| Crystal | Symmetry | Case | Method | Remark | Result | experiment |
|---|---|---|---|---|---|---|
| AlB2-type TiB2 | P6/mmm | - | r2SCAN+D3 | - | bulk modulus B 268 GPa | bulk modulus = 246 GPa (ceramic, average over several tests, plate impact tests) |
| Ta2Rb3AsS11 | Cc | - | HSE06+D3 | - | calculated band-gap energy 2.77 eV | optical gap = 2.21 eV (powder, electronic absorption spectroscopy) |
| OsO4 | C2/c | - | optB88-vdW | - | formation enthalpy -1.14 eV/atom | formation enthalpy = -394.1 kJ/mol (yellow, 298 K) |
| tetragonal dimolybdenum nitride | - | - | DFT (r2SCAN) | - | site-resolved spin magnetic moment of Mo 0.00 μ_B | - |
| α-sodium tetraborate | - | - | r2SCAN0 | - | mean atomic volume 11.1 Å³ per atom | volume = 10.13 Å³/atom (diffraction) |
| Pd3Gd | Pm-3m | - | vdW-DF3-opt2 | - | lattice constant a 4.107 Å | a = 4.08 Å (diffraction) |
| zabuyelite (lithium carbonate) | - | - | BLYP | of the electrons alone, at long wavelengths | refractive index (RI) 1.53; double refraction 0.159 | refractive index = 1.43 (monoclinic, at 589 nm, lower of two listed values) |
| strontium carbide-I | - | - | vdW-DF2 | - | mean atomic volume 20.0 Å³ per atom | volume = 19.09 Å³/atom (diffraction) |
| bytízite (Cu3SbSe3) | - | - | BLYP | - | lattice constant a 8.183 Å; lattice parameter b 10.743 Å; unit-cell edge length c 7.516 Å | a = 7.987, b = 10.614, c = 6.837 Å (diffraction, on the paper's own axes) |
| potassium iodide (KI) | Fm-3m | - | hybrid DFT (HSE06) | - | mean atomic volume 45.7 Å³ per atom | volume = 44.09 Å³/atom (diffraction) |
| anosovite-type tantalum(V) nitride | - | - | LAK | - | calculated minimum vertical gap between the valence and conduction bands 2.08 eV | - |
| TaTl3S4 | I-43m | - | AM05 | - | lattice constant a 7.695 Å | a = 7.67 Å (diffraction) |
| paraelectric SbSI | Pnma | - | r2SCAN+D3 | - | low-frequency dielectric constant 134.0 | SbSI (phase not stated): static permittivity = 2000 (273 K, at 100 kHz) |
| lutetium (Lu) | P63/mmc | - | rev-vdW-DF2 | - | bulk modulus B 50 GPa | bulk modulus = 50 GPa |
| hambergite (Be2BO4H) | - | - | HSEsol | - | ε_∞ 2.52 | - |
| Heusler InMnNi2 | - | - | vdW-DF2 | - | lattice constant a 6.223 Å | a = 6.069 Å (L21, 298 K) |
| alpha-lithium oxide | - | - | DFT (r2SCAN) | - | bulk modulus B 87 GPa | bulk modulus = 90 GPa (anti-fluorite) |
| barium-I | - | - | vdW-DF-cx | - | shear modulus (isotropic average) 6.30 GPa; tensile modulus (isotropic) 15.4 GPa; ν_iso 0.223; elastic stiffness constant C11 12.7 GPa; elastic stiffness constant C12 7.5 GPa; elastic stiffness constant C13 7.5 GPa | shear modulus = 4.86 GPa (bcc, 298 K, annealed), Young's modulus = 12.4 GPa (bcc), Poisson's ratio = 0.28 (bcc, polycrystal, derived from measured elastic moduli), C11 = 12.6 GPa (single crystal), C12 = 8 GPa (single crystal) |
| AlTa2C MAX phase | P63/mmc | - | vdW-DF-cx | without LO-TO splitting | highest phonon wavenumber at q = 0 (without LO–TO splitting) 677 cm-1 | - |
| pyrochlore yttrium dititanate | - | - | PBE+D3 | - | bulk modulus B 193 GPa | bulk modulus = 204 GPa (high-pressure X-ray diffraction) |
| L12 YPd3 | Pm-3m | - | optB86b-vdW | - | lattice constant a 4.089 Å | a = 4.073 Å (diffraction) |
| stibnite-type bismuth sulfide | - | - | MS2 | - | bulk modulus B 30 GPa | bulk modulus = 36.6 GPa (pressure-volume equation of state) |
| geikielite (magnesium titanate) | R-3 | - | DFT (r2SCAN) | - | formation enthalpy -3.23 eV/atom | formation enthalpy = -1572.6 kJ/mol (298.15 K, solution calorimetry) |
| AlTi2C MAX phase | - | - | optB88-vdW | - | formation enthalpy -0.76 eV/atom | - |
| cadmium telluromolybdate (CdMoTeO6) | P-421m | on the r2SCAN+rVV10 structure | HSE06 with spin-orbit coupling | - | calculated minimum vertical gap between the valence and conduction bands 4.37 eV | band gap = 3.59 eV (tetragonal) |
| boron subphosphide (B6P) | R-3m | - | DFT (r2SCAN) | - | calculated minimum vertical gap between the valence and conduction bands 2.75 eV | - |
| lithium nitrate (LiNO3) | R-3c | - | DFT (r2SCAN) | - | mean atomic volume 9.5 Å³ per atom | - |
| spinel cadmium indium sulfide | - | on the r2SCAN structure | G0W0@HSE06 | - | calculated band-gap energy 2.61 eV | band gap = 2.35 eV (single crystal, room-temperature optical absorption) |
| Ti2GaN | P63/mmc | - | DFT (PBEsol) | - | elastic stiffness constant C33 300 GPa; elastic stiffness constant C44 129 GPa; elastic stiffness constant C66 118 GPa | - |
| thulium nickel borocarbide (TmNi2B2C) | I4/mmm | - | DFT (LDA) | - | mean atomic volume 10.1 Å³ per atom | - |
| Mn5Si3O12 | Ia-3d | - | B3LYP | - | calculated band-gap energy 3.03 eV | - |
| L21 SnZrPd2 | - | - | DFT (r2SCAN) | - | mean atomic volume 18.0 Å³ per atom | - |